DFT results

Within GFN1-xTB (tight binding), CSi2N4 (space group P21/m) (uniaxial [010] strain of +2%) is found to have a volume per atom of 9.5 Å³ per atom.
Cr5Fe2Na5O12 (space group C2) was studied in PBE+U, where its volume per atom equals 10.6 Å³ per atom.
Within DFT (PBE), NbSiC2 (space group P3m1) (biaxially strained by +1.6% in the (0001) plane) is found to have a volume per atom of 12.7 Å³ per atom.
Within optB88-vdW, rock-salt ZrN (space group Fm-3m) is found to have a volume per atom of 12.3 Å³ per atom. In experiments on it, the volume is 11.99 Å³/atom (diffraction).
Within PET-MAD-S 1.6 (machine-learned potential), In2Cu3Li (space group P-3m1) is found to have a volume per atom of 18.0 Å³ per atom.
Within DFT (LDA), Al5W (space group P6322) is found to have a volume per atom of 14.9 Å³ per atom.
Within PBE+U, WGdC2 (space group Pnma) is found to have a volume per atom of 13.4 Å³ per atom.
VWNb2O8 (space group C2/m) (biaxially strained by +0.8% in the (100) plane) was studied in MACE-MPA-0 (machine-learned potential) (remark: not the ground state; doubtful: it relaxed to a cell whose proportions differ from the given one's by over 8%), where its volume per atom equals 12.2 Å³ per atom.
CrTiP (space group P-62m) (under 5 GPa pressure) was studied in PET-MAD-S 1.6 (machine-learned potential), where its volume per atom equals 12.4 Å³ per atom. As measured, CrTiP (P-62m) at ambient pressure has a volume of 12.96 Å³/atom (diffraction).
Al2NiTa (space group I-4m2) was studied in EAM (force field) (remark: doubtful: it relaxed to a cell whose proportions differ from the given one's by over 8%), where its volume per atom equals 15.2 Å³ per atom.
Within MACE-MPA-0+D3(BJ) (machine-learned potential), TlSbO2 (space group P4mm) (biaxially strained by -1.5% in the (001) plane) (remark: doubtful: it relaxed to a cell whose proportions differ from the given one's by over 8%) is found to have a volume per atom of 19.6 Å³ per atom.
TiHfSe4 (space group I-4m2) (under 5 GPa pressure) was studied in CHGNet 0.3.0 (machine-learned potential), where its volume per atom equals 21.7 Å³ per atom.